Simulation summary

crystal & space group & system & method & result & observed \\
\hline
cristobalite-type BAsO4 & I-4, no. 82 & - & HSE & HSE06 minimum same-k energy spacing from the lowest conduction band to the next near the conduction band minimum (up to 5 eV) 2.88 eV & - \\
(101) intermetallic PdPtCdSn surface & Cmcm, no. 63 & - & GGA-PBEsol & vacuum work function 4.47 eV & - \\
gold arsenide (Au12As) & R-3, no. 148 & (4-3-11) surface, slab: large & the study of adsorption in BEEF-vdW (on RPBE's structures) & σ(E_ads) of HCOO from the BEEF-vdW ensemble 0.30 eV & - \\
Zn2SnSiAs4 & I-4, no. 82 & - & HSE & calculated band-gap energy 1.37 eV & - \\
RbAgHfSeS2 & P21/m, no. 11 & - & r²SCAN & calculated lowest direct bandgap 0.81 eV & - \\
D03 TbMg3 & - & - & r²SCAN & ρ 3.95 g/cm³; formation energy ΔE_cp relative to the most competing phases -24 meV/atom; Fermi-level density of states 0.45 per eV per atom & - \\
vanadium bromide (VBr3) & Fddd, no. 70 & - & r2SCAN+rVV10 & ρ 4.42 g/cm³; formation energy ΔE_cp relative to the most competing phases -47 meV/atom; E_coh per atom 3.51 eV atom⁻¹ & VBr3 (BiI3 type, R-3): density = 4.2 g/cm³ (298 K, pycnometer); VBr3 (R-3): cohesive energy = 3.36 eV per atom (heats of formation) \\
CaBe2N2 & I4/mcm & - & r²SCAN & formation energy from the elements -1.25 eV atom⁻¹ & - \\
ordered Hg0.5Zn0.5Se & I-42d, no. 122 & - & r2SCAN+rVV10 & calculated lowest direct bandgap 0.44 eV & - \\
titanium tungsten carbide (TiW4C5) & R-3m, no. 166 & (01-12) surface & r²SCAN & surface energy per unit area 3.52 J/m2 & - \\
CaHf4Mo4Sn3B12 & P-3m1 & - & GGA-PBEsol & B_0 125 GPa & - \\
intermetallic PdAuBi3 & P21/m, no. 11 & - & r²SCAN & G 13 GPa; Young's modulus (Y) 35 GPa & - \\
titanium sulfide (Ti9S10) & P63/mmc, no. 194 & - & HSE & calculated band-gap energy 0.00 eV & - \\
intermetallic Ti6PdZn & P4mm, no. 99 & - & r2SCAN+rVV10 & mean atomic volume 16.2 Å^3/atom & - \\
(001) ordered Ti3Ge0.5Si0.5 surface & P-4, no. 81 & - & r²SCAN & surface energy per unit area 2.07 J/m2 & - \\
BaN2 & I4/mmm & - & r2SCAN+rVV10 & mean atomic volume 18.3 Å^3/atom & BaN2 (C2/c): volume = 18.39 Å³/atom (295 K, diffraction) \\
intermetallic Ba4HfBi4 & P-43n, no. 218 & - & r2SCAN+rVV10 & mean atomic volume 43.1 Å^3/atom & - \\
W2Ru5SiB2 & P4/mbm, no. 127 & - & r²SCAN & B_0 332 GPa & - \\
MgBe3S4 & I-42m & - & HSE & formation energy from the elements -1.23 eV atom⁻¹ & - \\
calcium bismuth sulfide (CaBi2S4) & R-3m, no. 166 & - & r2SCAN+rVV10 & formation energy from the elements -1.00 eV atom⁻¹ & - \\
Zn5O2F6 & P4332, no. 212 & - & HSE & calculated lowest direct bandgap 4.05 eV; ρ 4.77 g/cm³; formation energy ΔE_cp relative to the most competing phases 49 meV/atom & - \\
Hf3Ti3C2N3 & Cm, no. 8 & - & r²SCAN & B_0 224 GPa & - \\
tantalum sulfide (Ta9S) & P4/nmm, no. 129 & - & r2SCAN+D4 & net magnetization 0.00 μ_B/atom & - \\
TlCo3O6 & Cmcm & - & r²SCAN & ρ 6.98 g/cm³; formation energy ΔE_cp relative to the most competing phases 12 meV/atom; E_coh per atom 4.51 eV atom⁻¹ & - \\